Computed values

- orthorhombic Ir-Cu-Al compound Ir3CuAl12 (space group No. 25): r²SCAN volume per atom 15.2 Å^3/atom
- Sn3SiO8 (space group P2/m), at 10 GPa: PET-MAD-S 1.6 (machine-learned potential) volume per atom 10.5 Å^3/atom
- Ga4AlPAs4 (space group R3m): SevenNet-0+D3(BJ) (machine-learned potential) volume per atom 22.3 Å^3/atom
- orthorhombic hafnium platinum silicide HfPtSi (space group No. 62): r²SCAN volume per atom 16.0 Å^3/atom; vs experiment: volume 15.91 Å³/atom (diffraction)